DFT results

## ordered SnTe₀.₇₅Se₀.₂₅ [Pm, No. 6], temperature: 900, bands: hse06, carriers: electrons, doping: 19
perturbation theory (r2SCAN) results
ε∞ (AMSET input): 19.2

## SrPt₂Si (0001) [R-3m, No. 166]
DFT-r2SCAN results
surface energy σ: 1.10 J m-2

## MgZn₂NF₃ [P4/mmm, No. 123]
DFT-r2SCAN results
volume per atom: 10.9 Å3/atom

## CaYTe₂ [Fd-3m, No. 227]
DFT-r2SCAN results
formation energy: -1.71 eV atom⁻¹

## PaB₄ [P4/mbm, No. 127]
DFT-r2SCAN results
ρ(300 K): 20.4 μΩ-cm

## ditungsten carbide [Pbcn, No. 60]
Ziman's formula (on r2SCAN's electron-phonon coupling, with PBEsol's spin-orbit correction) results
r2SCAN phonon-limited temperature coefficient of resistivity α at 300 K with any correction for spin-orbit coupling: 0.380 % per K

## Sb3AsSe5S [P3m1]
r2SCAN+rVV10 results
formation energy: -0.22 eV atom⁻¹

## baddeleyite-type niobium oxynitride
DFT-r2SCAN results
computed smallest direct band-gap energy Eg,dir: 2.12 eV
experiment: NbON (P21/c): band gap 2.1 eV (film)

## Ba₂Au₂Sn₁₅ [C2/m, No. 12]
DFT-r2SCAN results
formation energy: -0.21 eV atom⁻¹

## Sc₆Sb₂SeBr₆ [P-31m, No. 162]
DFT-r2SCAN results
computed energy band gap: 0.00 eV

## KCu₃Se₂ [P-3m1, No. 164]
r2SCAN+rVV10 results
rigidity modulus: 14 GPa
Young's modulus (Y): 34 GPa

## beryllium silicate [Pmn2₁, No. 31]
DFT-r2SCAN results
formation energy: -2.94 eV atom⁻¹
experiment: Be2SiO4 (R-3): formation enthalpy -2144.3 kJ/mol (298 K)

## Ca2SnSiO4I2 [P-1]
r2SCAN+rVV10 results
density ρ: 4.20 g/cm^3
energy above the lowest-energy combination of other phases: 31 meV/atom
E_coh: 5.19 eV atom⁻¹

## ordered HgSe₀.₇₅S₀.₂₅ (100) [Pmn2₁, No. 31]
r2SCAN+rVV10 results
surface energy σ: 0.26 J m-2

## delafossite silver gallium oxide [R-3m, No. 166], temperature: 300, carriers: electrons, doping: 19
AMSET in r2SCAN with spin-orbit coupling results
electron mobility at 300 K (AMSET): 200 cm² V⁻¹ s⁻¹
thermoelectric power from AMSET for 10¹⁹ electrons/cm³ at 300 K: -161 μV/K
maximum n-type power factor at 300 K (AMSET): 5.0 μW/(cm K²)

## Cu₅Zn₃FeS₉ [P31m, No. 157]
DFT-r2SCAN results
volume per atom: 18.2 Å3/atom